crystal; symmetry; system; theory; remark; V/N [Å³ per atom]; experiment
rhombohedral perovskite BiAlO₃; -; -; WC; -; 11; -
HfCoGe2Si2; R3m; -; GGA-PBE; -; 16; -
cubic KSnI₃; -; under an applied pressure of 8 GPa; GGA-PBEsol; -; 36; -
VO₂; Fd3̄m, #227; -; CHGNet 0.3.0 (machine-learned potential); -; 12; VO2 (P21/c): volume = 9.79 Å³/atom (diffraction)
ordered Sn₀.₄₃₇₅Ge₀.₁₂₅Si₀.₄₃₇₅; P3m1, #156; under an applied pressure of 4 GPa; r²SCAN; -; 25; -
vacancy-ordered double perovskite Rb₂SnBr₆; Fm3̄m, #225; -; GGA-PBEsol; -; 33; -
ordered Hf₀.₅Ti₀.₅O₂; Pmn2₁, #31; under an applied pressure of 4 GPa; GGA-PBE; -; 11; -
Hg₂SO₄; P2/c, #13; -; rev-vdW-DF2; -; 17; volume = 16.59 Å³/atom (295 K, diffraction)
ordered AlP₀.₇₅As₀.₂₅; R3m, #160; -; GFN1-xTB (tight binding); -; 21; -
Ta₃MoO₆; R3, #146; -; GGA-PBEsol; -; 11; -
cementite-type Pd₃P; -; -; PET-OMAD-S (machine-learned potential); -; 14; volume = 14.35 Å³/atom (diffraction)
Ge3Hf3N8; Imm2; -; optB88-vdW; -; 12; -
FePtPd₂; F4̄3m, #216; -; GGA-PBEsol; -; 14; -
ordered W₀.₅Mo₀.₅; Cmmm, #65; (010) in-plane biaxial strain of +1.5%; EAM (force field); -; 16; -
Zn₂SbTaAs₄; Pmm2, #25; -; r²SCAN; -; 25; -
Fe3Co2Ni; Cmmm; -; MACE-MPA-0 (machine-learned potential); doubtful: it relaxed to a cell whose proportions differ from the given one's by over 8%; 12; -
Nb₄FeSi; P4/mcc, #124; -; GGA-PBEsol; -; 16; -
rutile HfO₂; P4₂/mnm, #136; -; GGA-PBEsol; -; 12; HfO2 (P21/c): volume = 11.53 Å³/atom (diffraction)
ordered SrHf₀.₅Zr₀.₅O₃; C2/m, #12; -; GGA-PBEsol; -; 14; -
orthorhombic tridymite (SiO₂); C222₁, #20; (001) in-plane biaxial strain of -2%; GGA-PBE; -; 15; unstrained SiO2 (C2221): volume = 15.08 Å³/atom (diffraction)
ordered MgS₀.₅Se₀.₅; P3m1, #156; -; CHGNet 0.3.0+D3(BJ) (machine-learned potential); -; 24; -
columbite TiO₂; -; uniaxially strained by -0.5% along [001]; PET-MAD-S 1.6 (machine-learned potential); -; 10; unstrained TiO2 (P42/mnm): volume = 10.41 Å³/atom (diffraction)
ordered Ge₀.₂₅Si₀.₇₅O₂; C2, #5; uniaxially strained by -0.8% along [100]; PET-OMat-S+D3(BJ) (machine-learned potential); -; 14; -
MgCu2SnTe4; I-4; -; PET-OMat-S (machine-learned potential); -; 31; -
Ni₂PtCuAl₂; P4̄m2, #115; -; GGA-PBEsol; -; 15; -
CoAl; P2₁3, #198; -; GGA-PBEsol; -; 12; -
ordered CdS₀.₅Se₀.₅; P3m1, #156; -; r²SCAN; -; 27; -
Ba₂OsGaO₆; Fm3̄m, #225; -; GGA-PBEsol; not the ground state; 13; -
MoWS4; P-6m2; +1% biaxial strain in the (0001) plane; GFN1-xTB (tight binding); doubtful: it relaxed to a cell whose proportions differ from the given one's by over 8%; 18; -
ordered Mg₀.₅Zn₀.₅O; P3m1, #156; (112̄0) in-plane biaxial strain of +2%; GGA-PBEsol; -; 12; -
B2 NiAl; Pm3̄m, #221; under an applied pressure of 10 GPa; SCAN; -; 11; NiAl (Pm-3m) at ambient pressure: volume = 11.96 Å³/atom (diffraction)
Ca2CuSbO4; P4/mmm; at 5 GPa; GGA-PBE; -; 13; -